DFT results

When cobalt trifluoride (space group Pm-3m, cubic) is calculated with PBEsol, the elastic Debye temperature θD is 516.9 K. We ran DD-PBE0 on h-tungsten trioxide (space group P6/mmm, hexagonal) (+1.12% [1-100]/[0001] shear strain) and found that its calculated VBM–CBM gap is 1.50 eV. Experiment gives WO3 (hexagonal, P6/mmm) a band gap of 2.74 eV (nanostructure, UV-vis diffuse reflectance). When Pb2HgO2Cl2 (space group C2/m) (-1.2% biaxial strain in the (010) plane) is calculated with r2SCAN+rVV10, the strong optical absorption onset E_onset at 10 μm⁻¹ is 3.505 eV, the R at 589 nm is 17.26 %, the refractive index at 589 nm is 2.422, the extinction coefficient κ (λ = 589 nm) is 0.000, the refractive index at 193 nm is 2.253 and the extinction coefficient κ (λ = 193 nm) is 1.224. We ran PET-OMat-S (machine-learned potential) on Nb3SnS5Se3 (space group P3m1, trigonal) (remark: doubtful: it includes the strain energy of another functional's geometry) and found that its heat of formation is -0.73 eV atom⁻¹. When iron telluride (space group P6_3/mmc, hexagonal) is calculated with AM05, the cell volume per atom is 17.1 Å^3/atom. Experiment gives it a volume of 17.67 Å³/atom (diffraction). When MnPdPtNi (space group Pmmm) (on the lattice of MnCoPtNi) is calculated with vdW-DF2 (remark: doubtful), the avg. Fermi velocity vF is 3.152 10⁵ m/s. When Zr3SiP (space group Cmcm, orthorhombic) is calculated with HSE06, the near-Fermi-level density of states (DOS, window half-width ≈ 0.2 eV) is 0.502 states/eV per atom. We ran PET-MAD-S 1.6 (machine-learned potential) on Ba2CuAgSb2 (space group P-6m2, hexagonal) and found that its cell volume per atom is 30.6 Å^3/atom. When KFeO6Br (space group P312) (at 5 GPa) is calculated with r2SCAN, the cell volume per atom is 12.7 Å^3/atom. When TiSiC2 (space group P6_3mc, hexagonal) ([11-20] axis strained uniaxially by +1.5%) is calculated with LDA (remark: doubtful), the reciprocal of the direction-averaged inverse hole effective mass is 1.499 m0. We ran WC on Ba2SrMoO6 (space group Fm-3m, cubic) (remark: doubtful) and found that its reciprocal of the direction-averaged inverse hole effective mass is 1.970 m0. We ran r2SCAN on YIrH6 (space group R-3m, rhombohedral) and found that its lattice parameter a is 4.451 Å, its c is 11.69 Å, its density ρ is 7.135 g/cm3 and its average nearest-neighbor distance is 1.749 Å. We ran PET-OMat-S (machine-learned potential) on Ba2AlGeP (space group P21/m) (on the lattice of Ba2AlSnP) and found that its arithmetic mean of the Voigt and Reuss shear moduli is 10.14 GPa, its Hill-averaged Young's modulus is 25.95 GPa, its Hill-averaged Poisson ratio is 0.280, its aggregate compressional wave velocity VP is 2.969 km/s, its vt (polycrystal) is 1.641 km/s and its elastic Debye temperature θD is 165.2 K. We ran AM05 on Cr6AlP (space group Pm-3, cubic) (remark: doubtful: it includes the strain energy of another functional's geometry) and found that its heat of formation is -0.27 eV atom⁻¹. We ran evGW@r2SCAN on SnPbGe4Si10 (space group Amm2) (+1.5% biaxial strain in the (010) plane, other dimensions held) and found that its calculated Eg^dir is 0.877 eV. We ran SCAN on D022 NbNi3 and found that its near-Fermi-level density of states (DOS, window half-width ≈ 0.2 eV) is 0.394 states/eV per atom and its avg. Fermi velocity vF is 4.223 10⁵ m/s. We ran optB86b-vdW on MoTaSeTe3 (space group P3m1, trigonal) and found that its near-Fermi-level density of states (DOS, window half-width ≈ 0.4 eV) is 0.497 states/eV per atom, its spin polarization P close to the Fermi level is -0.98 % and its highest spin magnetic moment among all atomic sites is 0.148 μB. We ran PBE0@PBE on MgLaLuO4 (space group Aem2) and found that its calculated Eg^dir is 6.618 eV. When Sc2Pd2Ge3 (space group Cmcm, orthorhombic) is calculated with HSE06 (remark: doubtful: it includes the strain energy of another functional's geometry), the heat of formation is -0.86 eV atom⁻¹. We ran HSE06 on Hf3VCo4 (space group P4/mmm, tetragonal) (under biaxial strain of -1% in the (001) plane) and found that its calculated VBM–CBM gap is 0.00 eV. We ran r2SCAN-L on CuPtO3 (space group Cmmm, orthorhombic) and found that its R at 589 nm is 35.09 %, its refractive index at 589 nm is 2.979, its extinction coefficient κ (λ = 589 nm) is 1.589, its refractive index at 193 nm is 1.815 and its extinction coefficient κ (λ = 193 nm) is 1.289. When V10NbW (space group C2/m) (Immm order) is calculated with HSE06 (remark: doubtful: it includes the strain energy of another functional's geometry), the ΔE relative to the C2/m configuration is -0.797 meV atom⁻¹. When Lu5BiTe4 (space group Immm) is calculated with r2SCAN+SOC, the near-Fermi-level density of states (DOS, window half-width ≈ 0.2 eV) is 0.469 states/eV per atom. We ran PBEsol+DMFT on Mn3Ge (space group Pm-3n, cubic) and found that its long-time d-shell moment in the paramagnet (maximum over sites) is 1.041 μB, its largest instantaneous d-shell magnetic moment is 2.222 μB and its mass enhancement m*/m is 2.300.